{"compound": "Cu3Au-type CrPt3", "system": "Ta(Cr), 1 in 8", "method": "r²SCAN", "substitution energy E_sub [eV]": -2.21}
{"compound": "NbWMo6", "space_group": "#123", "method": "optPBE-vdW", "DOS within ~0.4 eV of EF [states/eV per atom]": 0.527}
{"compound": "RbNaTlBi", "system": "(11-20) surface slab, about 11 Å thick (on the ordered crystal's own axes), with In for the outermost Na", "method": "LDA", "calculated direct band gap [eV]": 0.396}
{"compound": "NbWAlC", "space_group": "#164", "system": "Ge(Al), 1 in 8", "method": "optB86b-vdW", "remark": "doubtful: it includes the strain energy of another functional's geometry", "substitution energy E_sub [eV]": 0.44}
{"compound": "β-indium monoselenide", "space_group": "#194", "system": "vanadium substitutional on Se, 1 in 16", "method": "HSE06", "remark": "doubtful: it includes the strain energy of another functional's geometry", "substitution energy E_sub [eV]": 3.47}
{"compound": "MgIn2SeSTe2", "space_group": "#1", "method": "PBEsol", "electron band mass [m_e]": 0.15}
{"compound": "Zr3Pd4Sb2As2", "space_group": "#121", "method": "SevenNet-0 (machine-learned potential)", "volume per atom [Å³ per atom]": 21.3}
{"compound": "TaNb4Se2S2", "space_group": "C2/m", "method": "r²SCAN", "lattice parameter a [Å]": 13.73, "b-axis lattice constant [Å]": 3.379, "c-axis lattice parameter [Å]": 9.566}
{"compound": "MgCd2Zn3O6", "space_group": "Pm", "system": "Cu substituting for Cd (site 1 of 2), 1 in 4", "method": "r²SCAN", "lattice parameter a [Å]": 5.603, "b-axis lattice constant [Å]": 3.327, "c-axis lattice parameter [Å]": 8.191, "mean dopant-site bond length (CN = 4) [Å]": 1.968, "relative change in mean atomic volume [%]": -3.541}
{"compound": "InGa2AsSb2", "space_group": "P3m1", "system": "neutral As-on-Sb antisite (next to 4 Ga), 24-atom cell, from the pure elements", "method": "r²SCAN", "E_f [eV]": -0.23}
{"compound": "Ca2CuGa3Al4", "space_group": "C222", "system": "In substituting for Ga (5-fold site), 1 in 9", "method": "r2SCAN+SOC", "DOS within ~0.4 eV of EF [states/eV per atom]": 0.251}
{"compound": "Fe5Si", "space_group": "#123", "system": "(110) facet, 7.9 Å film", "method": "r²SCAN", "work function Φ [eV]": 4.75}
{"compound": "Ag3NO3Se", "space_group": "#161", "method": "MS-PBEl", "calculated widest gap in the density of states around EF [eV]": 0.758, "calculated energy gap between occupied and unoccupied states [eV]": 0.758}
{"compound": "TiRhCu", "space_group": "#107", "system": "(110) facet, 8.9 Å film", "method": "PBEsol", "E_surf [J/m^2]": 2.02}
{"compound": "CaMg5Sn6", "system": "(010) surface slab, about 14 Å thick ({110} on the underlying tetragonal axes), with Ag for the outermost Mg", "method": "HSE03", "calculated bandgap [eV]": 0.00}
{"compound": "rock-salt CdS", "space_group": "Fm-3m", "system": "Sc substituting for Cd, 1 in 16", "method": "PBEsol", "remark": "doubtful", "substitution energy E_sub [eV]": -3.13}
{"compound": "MgMnAu14", "space_group": "#123", "system": "Mg(Au)⁰ (site 2 of 5), 32-atom cell", "method": "HSE06", "net spin magnetization integrated over the cell [μ_B]": 9.322, "largest atomic spin magnetic moment [μ_B]": 4.608}
{"compound": "sodium zinc arsenate", "space_group": "#82", "system": "(100) facet, 12.8 Å film", "method": "HSEsol", "calculated bandgap [eV]": 4.32}
{"compound": "Zr5Co2Ga", "space_group": "#140", "system": "Pb(Ga), 1 in 4", "method": "r²SCAN", "lattice parameter a [Å]": 7.200, "c-axis lattice parameter [Å]": 11.82, "mean dopant-site bond length (CN = 10) [Å]": 3.087, "relative change in mean atomic volume [%]": 1.934}
{"compound": "Cu3VS2Te2", "space_group": "Cmm2", "system": "Zn substituting for Cu (site 2 of 2), 1 in 12", "method": "PBEsol", "substitution energy E_sub [eV]": 0.31}
{"compound": "SrAu2Sn2", "space_group": "#11", "system": "(010) facet, 9.2 Å film", "method": "HSE06", "remark": "doubtful: it includes the strain energy of another functional's geometry", "E_surf [J/m^2]": 0.65}
{"compound": "La3B2N4", "space_group": "#71", "method": "HSEsol+SOC", "calculated bandgap [eV]": 0.00}
{"compound": "Pt2AgGa2", "space_group": "#127", "system": "Pt(Ag)⁰, 30-atom cell, from the pure elements", "method": "r2SCAN+SOC", "remark": "doubtful: it includes the strain energy of another functional's geometry", "E_f [eV]": 0.05}
{"compound": "palmierite-type Ba3Nb2O8", "system": "As(O) (2-fold site), 1 in 16", "method": "r²SCAN", "lattice parameter a [Å]": 6.067, "c-axis lattice parameter [Å]": 22.29, "average nearest-neighbor distance at the doped site [Å]": 2.443, "relative change in mean atomic volume [%]": 4.546}
{"compound": "IrRhAl2", "space_group": "#225", "system": "(110) facet, 10.5 Å film", "method": "LDA", "work function Φ [eV]": 5.23}
{"compound": "MgMnBi2S4Br2", "space_group": "C2/m", "system": "(010) surface, 7.8 Å film", "method": "HSE06", "remark": "not the ground state", "valence band maximum below the vacuum level [eV]": 6.30}
{"compound": "ZnIn4Ga5", "space_group": "#1", "system": "Tl(Ga) (site 2 of 5), 1 in 15", "method": "PBEsol", "DOS within ~0.4 eV of EF [states/eV per atom]": 0.393}
{"compound": "hexagonal palladium monotelluride", "system": "(11-20) facet, 6.2 Å film", "experimental value": "bulk PdTe (NiAs type, P63/mmc): band gap = 0 eV (a metal, no gap)", "method": "HSE12s", "calculated bandgap [eV]": 0.00}
{"compound": "ZrAgAl", "space_group": "#194", "method": "PBEsol", "compression modulus [GPa]": 117}
{"compound": "BaMg5Pt2", "space_group": "#71", "system": "(010) facet, 12.2 Å film", "method": "r2SCAN+SOC", "work function Φ [eV]": 3.15}
{"compound": "Sn2HfF8", "space_group": "#12", "system": "free-standing 2D crystal, 1 layer", "method": "HSE06", "valence band maximum below the vacuum level [eV]": 7.29}
{"compound": "NaCd4As3", "space_group": "R-3m", "experimental value": "volume = 24.12 Å³/atom (200 K, diffraction)", "method": "PBEsol", "volume per atom [Å³ per atom]": 23.8}